First-principles data

Experimentally, AlN (P63mc) has a formation enthalpy of -76.1 kcal/mol, or -1.65 eV/atom (298 K, dissociation pressure). With RPBE, we obtain for cubic AlN (aluminum nitride) (space group F$\bar{4}$3m, No. 216) an E$_{f}$ of -1.37 eV atom⁻¹.
Calculations on the (001) face of B20 osmium monosilicide (7.2 Å thin film) with PBE yield a ⟨d$_{NN}$⟩ of 2.395 Å, a slab thickness between the outermost nuclei of 5.616 Å and a min. internuclear distance of 2.347 Å.
With LDA, we obtain for a 2D sheet of trigonal YMoSe$_{3}$ (space group P3m1, No. 156) (1 monolayer) a total magnetic moment per atom of 0.00 μB/atom.
Calculations on cubic ordered Ta$_{0.5}$Nb$_{0.5}$ (space group Pm$\bar{3}$m, No. 221) with WC (remark: doubtful: it includes the strain energy of another functional's geometry) yield a mixing enthalpy (reference states: Nb and Ta, both in space group Im$\bar{3}$m) of -1.901 meV per atom.
With PBE+D3(BJ), we obtain for a 2D sheet of trigonal HfO$_{2}$ (hafnium dioxide) (space group P$\bar{3}$m1, No. 164) (2L) an ionization potential (IP) of 7.87 eV.
Calculations on a neutral arsenic antisite on the antimony site in trigonal Ga$_{3}$Al$_{3}$As$_{5}$Sb (space group P3m1, No. 156) (48-site supercell) with HSE03 yield a calculated maximum gap around the Fermi energy of 0.777 eV and a calculated energy of the lowest unoccupied state relative to the highest occupied state of 0.777 eV.
Calculations on ordered RuCl1.5Br1.5 (space group #38) with PBE (remark: doubtful) yield a density of electronic states g(E) within roughly 0.4 eV on either side of the Fermi level of 0.623 states/eV per atom.
Calculations on a neutral iodine antisite on the niobium site (6-fold site) in trigonal Nb$_{3}$C$_{2}$I (space group P$\bar{3}$m1, No. 164) (24-site supercell) with PBEsol yield a density of electronic states g(E) within roughly 0.4 eV on either side of the Fermi level of 0.511 states/eV per atom.
Calculations on a neutral Se vacancy in Bi2O2Se (space group I4/mmm) (25-atom cell, from the pure elements) with PBEsol (remark: doubtful: it includes the strain energy of another functional's geometry) yield a defect formation energy of 2.89 eV.
With PBEsol, we obtain for the neutral indium vacancy in hexagonal InGa$_{2}$N$_{3}$ (space group P6$_{3}$mc, No. 186) (36-site supercell) a calculated energy of the lowest unoccupied state relative to the highest occupied state of 0.000 eV.
Calculations on substitutional bismuth in trigonal S (sulphur) (space group P3$_{1}$21, No. 152) (sublattice concentration 1/27) with r²SCAN+D4 (remark: doubtful: it includes the strain energy of another functional's geometry) yield an energy of substitution of 0.37 eV.
Calculations on the (001) face of orthorhombic PtPdZn$_{2}$ (space group Cmcm, No. 63) (4.0 Å thin film) with PET-OMAD-S (machine-learned potential) yield a specific surface energy of 1.59 J m⁻².
With LDA, we obtain for lanthanum at the barium position in cubic Ba$_{2}$CaIrO$_{6}$ (space group Fm$\bar{3}$m, No. 225) (sublattice concentration 1/6) a lattice parameter along the a axis of 8.225 Å, an average bond length at the dopant site (12 nearest neighbors) of 2.848 Å and a volumetric strain based on volume per atom of -1.055 %.
Calculations on the (100) face of monoclinic PdAg$_{2}$ (space group C2/m, No. 12) (16.9 Å thin film) with PBEsol yield a work function Φ of 4.60 eV.
Calculations on silicon at the arsenic position (site 3 of 3) in a sheet of ordered GeAs$_{0.5}$P$_{0.5}$ (Si doping level: 16.7%) with PBE (remark: doubtful) yield an ionization potential (IP) of 5.36 eV.
With PBE, we obtain for tetragonal RuNiAgAl$_{2}$ (space group I4mm, No. 107) a lattice parameter along the a axis of 3.150 Å and a c-axis lattice parameter of 14.41 Å.
Calculations on the (111) face of cubic CuAl$_{3}$ (space group Pm$\bar{3}$m, No. 221) (11.2 Å thin film) with PBE yield a calculated electronic band gap of 0.00 eV.
With PBE+D3(BJ), we obtain for a sheet of WMoS4 (space group C2/m) (3 layers) a cleaving energy of 0.57 J m⁻².
With PW91, we obtain for the (11-20) surface of In2NP (space group P3m1) (5.8 Å film) a specific surface energy of 0.57 J m⁻².
Calculations on a 2D sheet of trigonal ZrTe$_{2}$ (zirconium ditelluride) (space group P$\bar{3}$m1, No. 164) (2L) with PBE+D3(BJ) yield a work function Φ of 4.88 eV.
With PBEsol, we obtain for the (11-20) surface of GaAl2PAs2 (space group P3m1) (5.9 Å film) an ionization potential (IP) of 5.37 eV.
Calculations on the (11$\bar{2}$0) face of rhombohedral CaGeSi (space group R3m, No. 160) (3.9 Å thin film) with r²SCAN yield a specific surface energy of 0.86 J m⁻².
Calculations on the (010) face of orthorhombic ordered Sn$_{0.5}$Si$_{0.5}$O$_{2}$ (space group Cmmm, No. 65) (6.5 Å thin film) with HSE06@PBE yield a calculated E$_{g}$^dir of 3.227 eV.
With r²SCAN, we obtain for the (100) face of tetragonal PdAu (space group P4/nmm, No. 129) (4.3 Å thin film) a work function Φ of 4.95 eV.
Calculations on the neutral selenium vacancy (site 4 of 4) in monoclinic ordered W$_{0.25}$Mo$_{0.75}$SSe (space group Pm, No. 6) (24-site supercell) with PBE0 yield a calculated maximum gap around the Fermi energy of 1.809 eV and a calculated energy of the lowest unoccupied state relative to the highest occupied state of 1.809 eV.
With PBE+D3, we obtain for the (111) face of antifluorite potassium selenide (4.3 Å thin film) a conduction band minimum below the vacuum level of 1.33 eV.
Calculations on the (110) face of chalcopyrite copper gallium selenide (7.9 Å thin film) with PET-OMat-S (machine-learned potential) yield a specific surface energy of 0.32 J m⁻².
Calculations on the (100) face of tetragonal diiron arsenide (3.7 Å thin film) with r²SCAN+rVV10 yield a work function Φ of 4.73 eV.
As measured, In (I4/mmm) has a mean surface energy of 0.63 J/m² (generally measured just below the melting point). Calculations on the (001) face of tetragonal In (indium) (space group I4/mmm, No. 139) (4.5 Å thin film) with PBEsol yield a specific surface energy of 0.58 J m⁻².
With PBE, we obtain for the neutral tellurium vacancy in hexagonal WSTe (space group P$\bar{6}$m2, No. 187) (vs. pure elements, 24 atoms/cell) (remark: doubtful: it includes the strain energy of another functional's geometry) a defect formation energy of 0.88 eV.
When GaSe (P-6m2) is measured, the ionisation energy is 5.4 eV (ultraviolet photoemission in ultrahigh vacuum). With PBE+D3, we obtain for a 2D sheet of 2H beta-gallium(II) selenide (2L) an ionization potential (IP) of 5.43 eV.
With SCAN, we obtain for a neutral Cu vacancy in θ-Al2Cu (space group I4/mcm) (24-atom cell) a density of electronic states g(E) within roughly 0.4 eV on either side of the Fermi level of 0.353 states/eV per atom.